| Formula | Space group | Case | Theory | Remark | Result | expt. |
|---|---|---|---|---|---|---|
| InGa2BAs4 | R3m | - | DFT-PBEsol | - | density of states within about 0.2 eV of the Fermi energy 0.038 states/eV per atom; G_H 39.12 GPa; isotropic Young's modulus in the Voigt–Reuss–Hill (VRH) scheme 99.37 GPa; single-crystal elastic constant C11 119.1 GPa; single-crystal elastic constant C12 46.87 GPa; single-crystal elastic constant C13 38.86 GPa | - |
| S | P3221 | - | PET-OMat-S+D3(BJ) (machine-learned potential) | doubtful: it relaxed to a cell whose proportions differ from the given one's by over 8%; without LO-TO splitting | top zone-centre optical mode 493 cm^-1 | S (Fddd): highest zone-centre phonon = 477 cm⁻¹ (the highest of the modes with A_g symmetry, below 20 K, by vibrational spectroscopy) |
| B2BaO6Y | R-3 | - | rMS-RPBEl | - | volume per atom 15 Å^3/atom | - |
| CsI2 (cesium iodide) | C2/m | biaxially strained by +2% in the (100) plane, cell otherwise fixed | r²SCAN+D3(BJ) | - | direction-averaged optical dielectric constant 3.849; mean long-wavelength refractive index 1.962 | - |
| CaFeO4 | I-4 | on the lattice of CaRuO4 | DFT-PBEsol | - | frequency of the lowest Γ-point optical mode (negative values denote imaginary frequencies) 118.4 cm^-1 | - |
| AlAsInSb | Pmm2 | biaxial ε_∥ = -2.4%, (100) plane | DFT-PBEsol | - | volume per atom 28 Å^3/atom | - |
| intermetallic MoV5 | Cmmm | - | vdW-DF3-opt2 | - | density of states within about 0.2 eV of the Fermi energy 1.441 states/eV per atom | - |
| LiZn2AlSe4 (lithium zinc aluminum selenide) | I-4 | - | DFT-PBEsol | - | m_h* (harmonic average over directions) 0.415 m_0; G_H 22.90 GPa; isotropic Young's modulus in the Voigt–Reuss–Hill (VRH) scheme 59.98 GPa; single-crystal elastic constant C11 71.59 GPa; single-crystal elastic constant C12 43.52 GPa | - |
| ordered TcAs1.5P2.5 | P1 | - | DFT (r2SCAN) | - | electron effective mass 0.63 m_0 | - |
| RbNbO3 (rubidium niobium oxide) | R3m | - | HSE06+BSE | - | E_b (lowest direct exciton) 1.050 eV; energy of the first bright exciton 4.233 eV; RI at 589 nm (incl. excitons) 2.226 | - |
| BrHIY | R3m | - | DFT (LDA) | - | incompressibility 34 GPa | - |
| intermetallic CuNi4Zn5 | P4/mmm | - | DFT (r2SCAN) | - | density of states within about 0.2 eV of the Fermi energy 0.318 states/eV per atom | - |
| BCMn4 | I422 | - | DFT (LDA) | without LO-TO splitting | top zone-centre optical mode 654 cm^-1 | - |
| BiBr3Cl3Li2Rb | P1 | biaxial ε_∥ = -1%, (100) plane | DFT-PBEsol | - | total energy per atom referenced to zero strain 0.487 meV atom⁻¹; average in-plane stress (tensile positive) -0.251 GPa | - |
| Al2CFeMnY | Pmmm | - | DFT (r2SCAN) | doubtful: the cell isn't fully relaxed | volume per atom 14 Å^3/atom | - |
| NbSi (niobium silicide) | Pnma | - | PBEsol+DMFT | - | largest screened d-shell local moment in the paramagnetic phase 0.095 Bohr magnetons; largest instantaneous d-shell moment m_inst 1.724 Bohr magnetons; quasiparticle mass enhancement factor m*/m_b 1.096 | - |
| Bi2BrS4Tm | P4/mmm | - | MACE-MPA-0 (machine-learned potential) | - | formation energy per atom -0.9 eV/atom | - |
| intermetallic PdCu5 | Cmmm | - | hybrid DFT (HSE06) | - | formation energy per atom -0.1 eV/atom | - |
| BaBeO4Si | Cm | - | MACE-MPA-0 (machine-learned potential) | - | formation energy per atom -3.1 eV/atom | - |
| Sc3PdGa3Ge2 (scandium palladium gallium germanide) | P-62m | - | hybrid DFT (HSE06) | - | volume per atom 17 Å^3/atom | - |
| NbNiGe | F-43m | - | MACE-MPA-0 (machine-learned potential) | - | incompressibility 168 GPa | - |
| intermetallic Ba2Au3Ga | Pmm2 | - | DFT-PBEsol | - | D_calc 9.595 g/cm³; average nearest-neighbor distance 2.879 Å; a-axis length 4.291 Å; cell parameter along the b axis 4.661 Å; length of lattice vector c 8.093 Å; average nearest-neighbor distance at the 3-coordinate Ga site 2.583 Å | - |
| RbCrSe2 (rubidium chromium selenide) | R3m | - | PET-OMat-S (machine-learned potential) | - | volume per atom 27 Å^3/atom | - |
| AlNaSe3SnTe | P1 | - | optB86b-vdW | - | volume per atom 31 Å^3/atom | - |